DFT-PBE run on α-PbO2-type GeO2 in Pbcn finished: frequency of the lowest Γ-point optical mode (negative values denote imaginary frequencies) = 176.9 cm^-1, mean electronic dielectric constant ε_∞ = 4.721, long-wavelength refractive index n_∞ averaged over polarisation directions = 2.173 [measured: GeO2 (P42/mnm): electronic permittivity 4.1 (in the basal plane); GeO2 (phase not stated): refractive index 2.016 (at 589 nm, 6-coordinate polymorph)]